Crystal  Space group  System  lab value  Functional  Remark  Result
Mo5Nb2Ti  Cm  (001)-plane biaxial strain: -1.6%  -  LDA  -  density of states within about 0.2 eV of the Fermi level 0.654 states/eV per atom
In3ScC3  P-6m2  -  -  r2SCAN  -  density of states within about 0.2 eV of the Fermi level 0.648 states/eV per atom
ε-tantalum nitride  P-62m  (0001)-plane biaxial strain: +3%  -  r2SCAN  doubtful  density of states within about 0.2 eV of the Fermi level 0.091 states/eV per atom
CoIrRuW  Pmmm  -  -  PBE  -  density of states within about 0.2 eV of the Fermi level 0.517 states/eV per atom; mean Fermi velocity 4.743 10⁵ m/s
In2Ag3Au3  Pmm2  -  -  PBE  -  density of states within about 0.2 eV of the Fermi level 0.258 states/eV per atom
WZrS4  P-6m2  (0001) in-plane biaxial strain of +2%, no out-of-plane cell relaxation  -  GFN1-xTB (tight binding)  doubtful: it relaxed to a cell whose proportions differ from the given one's by over 8%  density of states within about 0.2 eV of the Fermi level 0.195 states/eV per atom; energy relative to the unstrained cell 9.218 meV/atom; mean in-plane stress, positive in tension 3.747 GPa
Ni3Co3Cu2  R-3m  P = 20 GPa  -  PBEsol  -  density of states within about 0.2 eV of the Fermi level 1.223 states/eV per atom; spin polarisation near the Fermi level -74.81 %; largest spin moment on one atom 1.789 μB
C15 W2Zr  -  uniaxially strained by -1.2% along [111]  -  PW91  -  density of states within about 0.2 eV of the Fermi level 0.469 states/eV per atom; energy relative to the unstrained cell 1.986 meV/atom; uniaxial stress, positive in tension -2.880 GPa
Ni3CoGe2Si2  Pm  (001)-plane biaxial strain: +1.5%  -  PBE  -  density of states within about 0.2 eV of the Fermi level 0.296 states/eV per atom
Ni2BaAs2  C2/m  (001)-plane biaxial strain: +0.8%  -  PBEsol  -  density of states within about 0.2 eV of the Fermi level 0.703 states/eV per atom; energy relative to the unstrained cell 1.042 meV/atom; mean in-plane stress, positive in tension 1.071 GPa
Cs2PbBrI5  I4mm  -  -  PBEsol  -  density of states within about 0.2 eV of the Fermi level 0.333 states/eV per atom
MoVN2  P-3m1  (0001)-plane biaxial strain: +3%  -  PBEsol  -  density of states within about 0.2 eV of the Fermi level 0.497 states/eV per atom; mean Fermi velocity 4.575 10⁵ m/s; energy relative to the unstrained cell 34.63 meV/atom; mean in-plane stress, positive in tension 19.27 GPa
ordered Hf1.5Zr0.5N  Amm2  P = 15 GPa  -  LDA  -  density of states within about 0.2 eV of the Fermi level 0.449 states/eV per atom
TiHfSe2Te2  -  ultrathin sheet, +1% equibiaxial in-plane strain  -  r2SCAN  doubtful  density of states within about 0.2 eV of the Fermi level 0.209 states/eV per atom
PtIr6  R-3m  uniaxially strained by +0.5% along [0001]  -  PBE  -  density of states within about 0.2 eV of the Fermi level 1.098 states/eV per atom; energy relative to the unstrained cell 0.578 meV/atom; uniaxial stress, positive in tension 2.532 GPa
TaTiC2  R-3m  -  -  PBEsol  -  density of states within about 0.2 eV of the Fermi level 0.292 states/eV per atom; mean Fermi velocity 6.745 10⁵ m/s
Sn2Si2CGe3  R3m  (0001) in-plane biaxial strain of -3%, no out-of-plane cell relaxation  -  PBE  -  density of states within about 0.2 eV of the Fermi level 0.129 states/eV per atom
HfZrBr3Cl3  P31m  at 2 GPa  -  PBE+D3(BJ)  doubtful: the average over energy may be far from the value at the Fermi level itself, and can even change the other way  density of states within about 0.2 eV of the Fermi level 0.308 states/eV per atom
CuPt-ordered In0.5Ga0.5Sb  -  -  -  PBE  doubtful  density of states within about 0.2 eV of the Fermi level 0.028 states/eV per atom
Ru5Nb2Ta2Ti  P4/mmm  P = 2.5 GPa  -  PBEsol  -  density of states within about 0.2 eV of the Fermi level 0.889 states/eV per atom
ordered ScGa0.5Al0.5  Cmmm  lattice parameters set to Ti2GaAl values  -  PBE  -  density of states within about 0.2 eV of the Fermi level 0.755 states/eV per atom; mean Fermi velocity 3.317 10⁵ m/s
WSbI  P-6m2  -  -  optB88-vdW  -  density of states within about 0.2 eV of the Fermi level 0.927 states/eV per atom
ordered PtGe0.5Si0.5  Pmn21  (001)-plane biaxial strain: +1.5%  -  PBE  -  density of states within about 0.2 eV of the Fermi level 0.255 states/eV per atom; energy relative to the unstrained cell 4.808 meV/atom; mean in-plane stress, positive in tension 3.112 GPa
ordered Ge2.5Si0.5C  R3m  (0001) in-plane biaxial strain of +2%, no out-of-plane cell relaxation  -  r2SCAN  doubtful  density of states within about 0.2 eV of the Fermi level 0.066 states/eV per atom
B2 osmium monosilicide  -  -  -  r2SCAN  -  density of states within about 0.2 eV of the Fermi level 0.133 states/eV per atom
AlSrGe  P-6m2  lattice parameters set to BaAlGe values  -  r2SCAN  -  density of states within about 0.2 eV of the Fermi level 0.435 states/eV per atom; mean Fermi velocity 5.990 10⁵ m/s
VHf4C5  R-3m  -  -  r2SCAN  -  density of states within about 0.2 eV of the Fermi level 0.254 states/eV per atom
Zn2HgSe3  Immm  -  -  PBE  -  density of states within about 0.2 eV of the Fermi level 0.373 states/eV per atom
AgRuTaTi  F-43m  P = 2 GPa  -  r2SCAN  -  density of states within about 0.2 eV of the Fermi level 0.727 states/eV per atom; mean Fermi velocity 2.574 10⁵ m/s
W3V2C2N3  Pm  -  -  LDA  -  density of states within about 0.2 eV of the Fermi level 0.193 states/eV per atom
SrRuO3  I4/mcm  +3% uniaxial strain along [110]  unstrained SrRuO3 (Pnma): ordered moment = 1.4 μB (for Ru, neutron powder diffraction)  PW91  -  density of states within about 0.2 eV of the Fermi level 0.467 states/eV per atom; spin polarisation near the Fermi level -34.74 %; largest spin moment on one atom 1.275 μB
cubic perovskite SrNbO3  Pm-3m  -0.5% uniaxial strain along [110]  -  r2SCAN  doubtful  density of states within about 0.2 eV of the Fermi level 0.243 states/eV per atom